Formula & Symmetry & System & observed & Method & Result \\
\hline
ordered NiS$_{0.5}$Se$_{0.5}$ & Cmmm, orthorhombic & - & - & r²SCAN & crystallographic density D$_x$ 5.546 g cm⁻³; mean NN distance 2.255 Å \\
Mg2Cu3SbO6 & R-3c & -2.4% biaxial strain in the (10-10) plane & - & HSE06 & calculated minimum direct band gap 2.690 eV \\
Na$_2$SiMoN$_4$ & I$\bar{4}$, tetragonal & +4.5% equibiaxial strain in (001) & - & r2SCAN+D3(BJ)-ATM & electron band mass 1.04 m_0 \\
Cs2PdTeO6 & P-3m1 & - & - & HSE06 & calculated energy gap 3.86 eV \\
Sn$_4$Si$_9$C & Cm, monoclinic & -0.8% strain applied along the [001] axis & - & PET-MAD-S 1.6 (machine-learned potential) & cell volume per atom 21.6 Å^3/atom \\
A15 Zr3Au & Pm-3n & -1% biaxial strain in the (110) plane & - & EAM (force field) & strain energy 1.111 meV atom⁻¹; average in-plane stress (tensile positive) -0.774 GPa \\
PdNiFe$_2$ & P4/nmm, tetragonal & - & - & PET-OMat-S (machine-learned potential) & second-order elastic constant C$_{44}$ 63.67 GPa; VRH Poisson's ratio 0.363; longitudinal wave speed c$_L$ in a polycrystal 5.098 km/s; aggregate shear-wave velocity V$_S$ 2.361 km/s; Debye temperature (elastic) 341.0 K \\
AlCuS$_2$ & Pmn2$_1$, orthorhombic & - & - & SG4 & formation energy from the elements -0.67 eV/atom \\
ZrTe & I4$_1$md, tetragonal & - & ZrTe (P-6m2): volume = 23.63 Å³/atom (diffraction) & CAM-B3LYP & cell volume per atom 23.9 Å^3/atom \\
CO2 & Pbcn & - & - & LDA & minimum optical phonon frequency ω$_{min}$ at the Γ point (imaginary modes negative) 26.06 cm-1 \\
MoTa$_3$C$_4$ & R$\bar{3}$m, rhombohedral & - & - & HSE06 & formation energy from the elements -0.51 eV/atom \\
Sn$_2$Pd$_6$Sc & P$\bar{6}$2m, hexagonal & - & - & PBEsol & density of states within about 0.2 eV of the Fermi energy 0.319 states/eV per atom; Hill-averaged shear modulus G$_H$ 45.78 GPa; Young's modulus (Voigt–Reuss–Hill average) 124.7 GPa; second-order elastic constant C$_{11}$ 240.5 GPa; second-order elastic constant C$_{12}$ 132.3 GPa; second-order elastic constant C$_{13}$ 118.8 GPa \\